{"formula": "InGaAl2AsP2Sb", "sg": "No. 6", "case": "shear strain of +1.5% between the [001] and [010] directions", "xc": "GGA-PBEsol", "remark": "doubtful: the gap is so narrow that the bands may be inverted", "mean electron mass [electron masses]": 0.13}
{"formula": "BePS3", "case": "two-dimensional (2D) nanosheet", "xc": "r2SCAN+D4", "calculated smallest direct gap [eV]": 2.478}
{"formula": "ZrMnSn2", "sg": "Pmm2", "case": "spins alternating (100) planes", "xc": "GGA-PBEsol", "density of states within about 0.4 eV of the Fermi level [states/eV per atom]": 0.814, "largest spin moment on one atom [μB]": 3.238, "energy relative to the ferromagnetic start [meV per Mn atom]": 52.12}
{"formula": "BiTaS2Se2", "sg": "No. 156", "case": "pressurized to 3 GPa", "xc": "PBE+D3(BJ)", "volume [Å³ per atom]": 21}
{"formula": "Mg5ZnO6", "sg": "No. 12", "xc": "AM05", "remark": "doubtful", "hole mass (harmonic mean over directions) [m_e]": 1.553}
{"formula": "SnCdSeTe", "sg": "Pmn21", "case": "on the lattice of SnGeSeTe", "xc": "rev-vdW-DF2", "mean distance to the nearest neighbour [Å]": 2.792, "mean distance from the Cd site to its 3 nearest neighbours [Å]": 3.002}
{"formula": "Zn2HfSnO6", "sg": "No. 146", "case": "under biaxial strain of +1.2% in the (11-20) plane", "xc": "GGA-PBEsol", "volume [Å³ per atom]": 12}
{"formula": "Sn4AsF4Cl", "sg": "No. 8", "xc": "rev-vdW-DF2", "energy of formation [eV per atom]": -1.5}
{"formula": "ordered Sn0.5Si0.5O2", "sg": "No. 3", "xc": "PW91", "calculated band gap [eV]": 2.7}
{"formula": "CdHgSSe", "sg": "P3m1", "case": "-0.8% uniaxial strain along [0001]", "xc": "GGA-PBEsol", "mean transverse strain [%]": 0.257}
{"formula": "Pd9In2Sn", "sg": "No. 164", "case": "at the lattice parameters of Ag9In2Sn", "xc": "WC", "remark": "doubtful", "density of states within about 0.4 eV of the Fermi level [states/eV per atom]": 0.628}
{"formula": "HfPt3Se8", "case": "sheet, +0.8% biaxial strain in its plane", "xc": "GGA-PBE", "calculated band gap [eV]": 0.8}
{"formula": "Sn3GeSi2N8", "sg": "No. 6", "case": "under biaxial strain of -1.5% in the (001) plane", "xc": "GGA-PBEsol", "volume [Å³ per atom]": 13}
{"formula": "ordered ZrS0.5Se1.5", "sg": "No. 164", "case": "P-3m1 ordering, 25% unlike pairs", "xc": "rev-vdW-DF2", "volume [Å³ per atom]": 25}
{"formula": "Os4CdB4Pb", "sg": "No. 65", "xc": "PET-OMat-S (machine-learned potential)", "volume [Å³ per atom]": 13}
{"formula": "BaNCTeCl", "sg": "No. 11", "case": "under biaxial strain of -2.4% in the (100) plane", "xc": "GGA-PBE", "lattice constant a [Å]": 6.151, "lattice constant b [Å]": 4.545, "lattice constant c [Å]": 10.01, "density [g/cm³]": 3.925, "mean distance to the nearest neighbour [Å]": 2.071, "shortest distance from C to its first shell of neighbours [Å]": 1.183}
{"formula": "Cr2Au", "sg": "No. 139", "xc": "optB88-vdW", "remark": "doubtful", "density of states within about 0.2 eV of the Fermi level [states/eV per atom]": 1.190, "mean Fermi velocity [10⁵ m/s]": 2.657}
{"formula": "HfZrTiN3", "sg": "No. 156", "xc": "GGA-PBE", "density of states within about 0.2 eV of the Fermi level [states/eV per atom]": 0.354}
{"formula": "SnBiSbTe4", "case": "two-dimensional (2D) nanosheet, uniaxial strain εyy = +2%, y in-plane and ⊥ shortest lattice vector", "xc": "GGA-PBEsol", "calculated band gap [eV]": 0.6}
{"formula": "LaMnO3", "sg": "No. 62", "xc": "PBE+U", "largest spin moment on one atom [μB]": 3.890, "expt.": "ordered moment = 3.9 μB (perovskite, for Mn)"}
{"formula": "W2S3Se", "sg": "P3m1", "case": "+2% uniaxial strain along [11-20]", "xc": "GFN1-xTB (tight binding)", "hole mass (harmonic mean over directions) [m_e]": 0.678, "energy relative to the unstrained cell [meV/atom]": 3.938, "uniaxial stress, positive in tension [GPa]": 3.527}
{"formula": "Cs2HfWCl6", "sg": "No. 164", "xc": "r²SCAN", "remark": "doubtful: it includes the strain energy of another functional's geometry", "energy of formation [eV per atom]": -1.5}
{"formula": "ordered Hf0.5Zr0.5O2", "sg": "No. 166", "case": "pressurized to 1.5 GPa", "xc": "SCAN", "mean electron mass [electron masses]": 0.92}
{"formula": "TaWS3Te", "sg": "No. 156", "xc": "PBE+D3(BJ)", "volume [Å³ per atom]": 20}
{"formula": "KI", "sg": "No. 225", "case": "pressurized to 3 GPa", "xc": "GW (G0W0 from LDA)", "calculated band gap [eV]": 6.3, "expt.": "KI (Fm-3m) at ambient pressure: band gap = 6.3 eV"}
{"formula": "GaVC2", "sg": "No. 156", "case": "+4.5% uniaxial strain parallel to [0001]", "xc": "SevenNet-l3i5 (machine-learned potential)", "energy relative to the unstrained cell [meV/atom]": 6.005, "uniaxial stress, positive in tension [GPa]": 3.858}
{"formula": "MgZn2S3", "sg": "No. 8", "case": "ordered Cm structure", "xc": "r²SCAN", "volume [Å³ per atom]": 21}
{"formula": "Nb3VO8", "sg": "No. 65", "xc": "rSCAN", "remark": "doubtful: it includes the strain energy of another functional's geometry", "energy of formation [eV per atom]": -2.8}
{"formula": "TaTiCSi", "sg": "No. 160", "xc": "PET-OMAD-S (machine-learned potential)", "shear modulus (Hill average) [GPa]": 54.44, "Young's modulus (Hill average) [GPa]": 148.4, "elastic constant C11 [GPa]": 277.6, "elastic constant C12 [GPa]": 118.0, "elastic constant C13 [GPa]": 130.1, "elastic constant C33 [GPa]": 316.4}
{"formula": "SrRuO3", "sg": "No. 63", "xc": "r²SCAN", "volume [Å³ per atom]": 12, "expt.": "SrRuO3 (Pnma): volume = 12.08 Å³/atom (diffraction)"}
{"formula": "ZnO", "sg": "No. 136", "case": "under biaxial strain of +1% in the (001) plane", "xc": "HSE06@PBE", "calculated smallest direct gap [eV]": 2.527, "expt.": "unstrained ZnO (P63mc): band gap = 3.37 eV (powder, 10 K, photoluminescence)"}
{"formula": "ordered TiGa0.5Al0.5", "sg": "No. 65", "xc": "GGA-PBE", "lattice constant a [Å]": 5.613, "lattice constant b [Å]": 8.066, "lattice constant c [Å]": 2.820, "density [g/cm³]": 5.006, "mean distance to the nearest neighbour [Å]": 2.806}